Computed values

At the r²SCAN level, BaCrS₃ in Cm shows a volume of 22.3 Å³/atom.
According to r²SCAN, La2TaPt3Si4 in P-4m2 has a volume of 18.8 Å³/atom.
According to r²SCAN, LiYPt2Ge2 in P-3m1 has a volume of 17.6 Å³/atom.
According to r²SCAN, Hf₃Zr₂Bi₂ in C2/m has a volume of 23.6 Å³/atom.
At the r²SCAN level, MnNi6Cu5 in P2/m shows a volume of 11.1 Å³/atom.
According to r²SCAN, ZrPt5Sb in P4/mmm has a volume of 17.7 Å³/atom.
At the r²SCAN+rVV10 level, RbHg₂AlSe₄ in I222 shows a volume of 29.6 Å³/atom.
According to r²SCAN+rVV10, Sb₄O₅Cl₂ in P2₁/c has a volume of 19.4 Å³/atom. When it is measured, the volume is 19.51 Å³/atom (293 K, diffraction).
According to r²SCAN, BaZn₂P₂ in I4/mmm has a volume of 21.3 Å³/atom. Experimentally, it has a volume of 21.37 Å³/atom (diffraction).
According to r²SCAN, La₃Co₂Ge₄ in C2/m has a volume of 22.4 Å³/atom.
At the r²SCAN+U level, copper selenite (CuSeO₃) in P1̄ shows a volume of 13.6 Å³/atom. In the lab, it shows a volume of 13.20 Å³/atom (diffraction).
According to r²SCAN, Ti₃Mn₈In in Cm has a volume of 14.8 Å³/atom.